Experimentally, unstrained SnS (Pnma) has a volume of 24.19 Å³/atom (diffraction). We ran rev-vdW-DF2 on herzenbergite (tin monosulfide) ([001] axis strained uniaxially by +1%) and found that its mean atomic volume is 24.7 Å³ per atom. When GaBSb2 (P-4m2) is calculated with r²SCAN, the mean atomic volume is 23.2 Å³ per atom. When Ir2PtNiSi4 (iridium platinum nickel silicide) (Pm) is calculated with r²SCAN, the mean atomic volume is 14.0 Å³ per atom. In experiments on TiFe (Pm-3m), the volume is 13.18 Å³/atom (diffraction). When CsCl-type TiFe is calculated with EAM (force field), the mean atomic volume is 14.1 Å³ per atom. We ran GGA-PBE on Y4N3F3 (P2/m) and found that its mean atomic volume is 15.5 Å³ per atom. When Fe2Ni3 (P-3m1) is calculated with GGA-PBE, the mean atomic volume is 11.3 Å³ per atom. When CoNi2B3 (C2/m) is calculated with BLYP, the mean atomic volume is 8.4 Å³ per atom. Experiment gives MgSiO3 (P21/c) a volume of 10.45 Å³/atom (diffraction). We ran rigid-ion Morse (force field) on clinoenstatite (magnesium metasilicate) and found that its mean atomic volume is 10.7 Å³ per atom.